1. MgNi<sub>2</sub>Ga (space group Fm-3m): r2SCAN K<sub>0</sub> 138 GPa
2. K<sub>2</sub>Ag<sub>2</sub>GeS<sub>4</sub> (space group Fddd): r2SCAN+rVV10 average volume per atom 24.2 A^3/atom; vs measured: K2Ag2GeS4 (C2/c): volume 24.66 Å³/atom (diffraction)